formula  space group  method  result  experiment
InTaF6  Ia-3  HSE06 hybrid DFT  calculated min. direct gap 4.63 eV  -
Ruddlesden–Popper Cs2SnI2Cl2  No. 139  r2SCAN+rVV10  calculated min. direct gap 1.64 eV  optical gap 2.62 eV
Ga2SiTe  No. 122  HSE06 hybrid DFT  calculated min. direct gap 1.55 eV; calculated E_g^SOC 1.26 eV  -
TlVCl3  No. 194  HSE06 hybrid DFT  calculated min. direct gap 3.55 eV; calculated E_g^SOC 3.07 eV  -
LaBe3N3  No. 223  HSE06 hybrid DFT  calculated min. direct gap 3.03 eV; calculated E_g^SOC 2.68 eV  -
B8 BaO  -  HSE06 hybrid DFT  calculated min. direct gap 3.84 eV  BaO (NaCl type, Fm-3m): smallest direct gap 3.98 eV (single crystal, 2 K, direct gap at X point)
Pb2InTe2Br  Cmcm  HSE06 hybrid DFT  calculated min. direct gap 0.52 eV  -
monoclinic Ag2CO3  -  HSE06 hybrid DFT  calculated min. direct gap 2.65 eV; calculated E_g^SOC 1.87 eV  band gap 2.36 eV (monoclinic, powder, UV-vis diffuse reflectance)
WSeS  R3m  HSE06 hybrid DFT  calculated min. direct gap 2.14 eV; calculated E_g^SOC 1.54 eV  WSeS (R3m): optical gap 1.77 eV (film, 1 layer, 295 K, micro-photoluminescence peak); WSeS (alloy, P63/mmc): optical gap 1.77 eV (1 layer, micro-photoluminescence peak)
MgBeGeO4  No. 62  r2SCANh  calculated min. direct gap 6.05 eV; calculated E_g^SOC 6.05 eV; density 4.42 g/cm³; energy above the convex hull of competing phases 23 meV atom⁻¹  -
HgZn6O7  No. 4  r2SCAN+rVV10  calculated min. direct gap 0.97 eV  -
ordered GaSb0.5As0.5  No. 26  HSE06 hybrid DFT  calculated min. direct gap 0.64 eV; calculated E_g^SOC 0.49 eV  GaSb0.5As0.5 (alloy, F-43m): band gap 0.81 eV
CaMg2Mn2(CN2)5  No. 2  HSE06 hybrid DFT  calculated min. direct gap 4.02 eV  -
La3VO7  No. 173  HSE06 hybrid DFT  calculated min. direct gap 4.26 eV; calculated E_g^SOC 4.26 eV  -
Na8(O2)(OH)6  No. 2  HSE06 hybrid DFT  calculated min. direct gap 4.29 eV  -
Pb2Sb3O9F  R-3  HSE06+D3  calculated min. direct gap 4.20 eV; calculated E_g^SOC 3.67 eV; density 6.76 g/cm³; energy above the convex hull of competing phases 50 meV atom⁻¹  -
Ag2GeTe3  No. 9  HSE06 hybrid DFT  calculated min. direct gap 1.37 eV; calculated E_g^SOC 1.00 eV  Ag2GeTe3 (phase not stated): band gap 0.25 eV (electrical)
RuTa2O6  No. 136  r2SCAN+U  calculated min. direct gap 1.93 eV  -
MgZrS3  No. 12  r2SCAN+rVV10  calculated min. direct gap 1.55 eV  -
KNaLa2Ag(BO3)3  Ima2  r2SCANh  calculated min. direct gap 4.05 eV; density 4.66 g/cm³; energy above the convex hull of competing phases 23 meV atom⁻¹  -
TiVO4(OH)  P21/c  r2SCAN+U+rVV10  calculated min. direct gap 2.93 eV  -
NiPtP4  No. 14  HSE06 hybrid DFT  calculated min. direct gap 0.89 eV; calculated E_g^SOC 0.29 eV  -
Na6(BO4)(BO3)  No. 2  HSE06 hybrid DFT  calculated min. direct gap 4.93 eV; density 2.46 g/cm³; energy above the convex hull of competing phases 44 meV atom⁻¹  -
NaTl2Ba(BO3)3  R3  HSE06 hybrid DFT  calculated min. direct gap 2.41 eV  -